## SnLi2F6 in P-31m, on the lattice of Li2PbF6
r²SCAN results
remark: without LO-TO splitting
highest phonon wavenumber at q = 0 (without LO–TO splitting): 552 cm^-1

## LiNi2Au9 in P-3m1
GGA-PBEsol results
remark: without LO-TO splitting
highest phonon wavenumber at q = 0 (without LO–TO splitting): 316 cm^-1

## AcSBr in P4/nmm
r²SCAN results
remark: without LO-TO splitting
highest phonon wavenumber at q = 0 (without LO–TO splitting): 250 cm^-1

## InTi5 in P-62m, +1% biaxial strain in the (0001) plane
HSE results
remark: without LO-TO splitting
highest phonon wavenumber at q = 0 (without LO–TO splitting): 264 cm^-1

## In2Al2NP3 in Pmm2, +3% uniaxial strain along [010], other dimensions held
GFN1-xTB (tight binding) results
remark: without LO-TO splitting
highest phonon wavenumber at q = 0 (without LO–TO splitting): 413 cm^-1

## Ga5InAs3Sb3 in P3m1, +0.8% biaxial strain in the (0001) plane
N12 results
remark: without LO-TO splitting
highest phonon wavenumber at q = 0 (without LO–TO splitting): 255 cm^-1

## AuCrSc2C in P4/mmm, at 4 GPa
SevenNet-0 (machine-learned potential) results
remark: without LO-TO splitting
highest phonon wavenumber at q = 0 (without LO–TO splitting): 614 cm^-1

## WSnBaO6 in P312
r2SCAN+D3(BJ)-ATM results
remark: without LO-TO splitting
highest phonon wavenumber at q = 0 (without LO–TO splitting): 784 cm^-1

## TlLiCl2 in Cmcm, +3% biaxial strain in the (010) plane, other dimensions held
GGA-PBEsol results
remark: without LO-TO splitting
highest phonon wavenumber at q = 0 (without LO–TO splitting): 340 cm^-1

## SrAuPdSi2 in I-4m2
GGA-PBEsol results
remark: without LO-TO splitting
highest phonon wavenumber at q = 0 (without LO–TO splitting): 359 cm^-1

## Co3SrBaO5 in Amm2
SevenNet-0 (machine-learned potential) results
remark: doubtful: it relaxed to a cell whose proportions differ from the given one's by over 8%; without LO-TO splitting
highest phonon wavenumber at q = 0 (without LO–TO splitting): 454 cm^-1

## NaAgO in Cmme
MACE-MPA-0 (machine-learned potential) results
remark: without LO-TO splitting
highest phonon wavenumber at q = 0 (without LO–TO splitting): 426 cm^-1

## Cu2NiPt in P4/mmm
vdW-DF2 results
remark: without LO-TO splitting
highest phonon wavenumber at q = 0 (without LO–TO splitting): 199 cm^-1

## Tl2AsBi in I-42d
r²SCAN results
remark: without LO-TO splitting
highest phonon wavenumber at q = 0 (without LO–TO splitting): 175 cm^-1

## FeTi5 in P4/mmm
HSE12s results
remark: without LO-TO splitting
highest phonon wavenumber at q = 0 (without LO–TO splitting): 339 cm^-1

## CuPd2Zr in I4/mmm
MACE-MPA-0 (machine-learned potential) results
remark: without LO-TO splitting
highest phonon wavenumber at q = 0 (without LO–TO splitting): 180 cm^-1

## MoHf2SiC4 in P3m1, +2.25% uniaxial strain along [1-100], other dimensions held
PET-OMAD-S (machine-learned potential) results
remark: without LO-TO splitting
highest phonon wavenumber at q = 0 (without LO–TO splitting): 723 cm^-1

## InAuPd4 in C2/m, at 6 GPa
PET-MAD-S 1.6 (machine-learned potential) results
remark: without LO-TO splitting
highest phonon wavenumber at q = 0 (without LO–TO splitting): 209 cm^-1

## Al3PdTi2 in R-3m
GGA-PBEsol results
remark: without LO-TO splitting
highest phonon wavenumber at q = 0 (without LO–TO splitting): 526 cm^-1

## AlGaScN3 in Imm2
PET-OMat-S (machine-learned potential) results
remark: without LO-TO splitting
highest phonon wavenumber at q = 0 (without LO–TO splitting): 622 cm^-1

## AlSc2Y2N5 in R3m, +2% uniaxial strain along [1-100], other dimensions held
GGA-PBEsol results
remark: without LO-TO splitting
highest phonon wavenumber at q = 0 (without LO–TO splitting): 627 cm^-1

## AlB2 in P6/mmm
DFT-LDA results
remark: without LO-TO splitting
highest phonon wavenumber at q = 0 (without LO–TO splitting): 1008 cm^-1
experiment: highest zone-centre phonon 980 cm⁻¹ (hexagonal AlB2-type, Raman scattering)

## BiIn4Sb3 in P-43m
DFT-LDA results
remark: without LO-TO splitting
highest phonon wavenumber at q = 0 (without LO–TO splitting): 173 cm^-1

## PbGe7 in P3m1
PET-MAD-S 1.6 (machine-learned potential) results
remark: without LO-TO splitting
highest phonon wavenumber at q = 0 (without LO–TO splitting): 275 cm^-1

## ZrTi3S8 in R-3m
rVV10 results
remark: without LO-TO splitting
highest phonon wavenumber at q = 0 (without LO–TO splitting): 341 cm^-1

## Mg7HgO8 in Cmmm
r²SCAN results
remark: without LO-TO splitting
highest phonon wavenumber at q = 0 (without LO–TO splitting): 651 cm^-1

## RhIr4Al5 in P4/mmm
PET-OMat-S (machine-learned potential) results
remark: without LO-TO splitting
highest phonon wavenumber at q = 0 (without LO–TO splitting): 410 cm^-1

## TaZrTiSe6 in P3m1, +1.5% biaxial strain in the (0001) plane
rVV10 results
remark: without LO-TO splitting
highest phonon wavenumber at q = 0 (without LO–TO splitting): 267 cm^-1

## Ag2Zn in I4/mmm, +2.4% biaxial strain in the (100) plane, other dimensions held
r²SCAN results
remark: without LO-TO splitting
highest phonon wavenumber at q = 0 (without LO–TO splitting): 147 cm^-1

## Zn2CaSiAs in I4mm
HSE results
remark: without LO-TO splitting
highest phonon wavenumber at q = 0 (without LO–TO splitting): 289 cm^-1

## CoPtCu in Imm2
PET-OMat-S (machine-learned potential) results
remark: without LO-TO splitting
highest phonon wavenumber at q = 0 (without LO–TO splitting): 222 cm^-1

## Rb2AsI5 in I4mm
DFT-LDA results
remark: without LO-TO splitting
highest phonon wavenumber at q = 0 (without LO–TO splitting): 235 cm^-1